DFT results

| Formula | Space group | expt. | Theory | Remark | Cell volume per atom [Å3/atom] |
|---|---|---|---|---|---|
| CsAgBr2 | P4/nmm, No. 129 | CsAgBr2 (Cmcm): volume = 33.86 Å³/atom (diffraction) | PET-MAD-S 1.6 (machine-learned potential) | - | 35.8 |
| YNp3H8 | Pm-3m, No. 221 | - | r²SCAN | doubtful: the cells may be in different spin or electronic states, so their differences needn't come from the stated change | 12.6 |
| HgIn2PbI3Cl | Cm | - | PET-OMat-S+D3(BJ) (machine-learned potential) | - | 34.8 |
| Sc2RuZn4 | P4/nmm, No. 129 | - | r²SCAN | - | 16.0 |
| Rb2KCu3As2 | R-3m | - | MS1 | - | 27.2 |
| antimonselite (Sb2Se3) | - | volume = 26.92 Å³/atom (diffraction) | DFT-LDA | - | 26.1 |
| Al2Se3 | I4_1md, No. 109 | Al2Se3 (Cc): volume = 24.63 Å³/atom (diffraction) | r²SCAN | - | 27.8 |
| Ba6Mg2In | Fmmm, No. 69 | - | r²SCAN | - | 49.5 |
| Fe3PtNi3 | I4mm, No. 107 | - | PET-OMat-S (machine-learned potential) | doubtful: it relaxed to a cell whose proportions differ from the given one's by over 8% | 12.0 |
| BiYO3 | Pna21 | - | r²SCAN | - | 15.4 |
| Mg3RhCu2 | P-3m1, No. 164 | - | r²SCAN | - | 15.0 |
| ZnVO3 | Pnma | - | r²SCAN | - | 9.6 |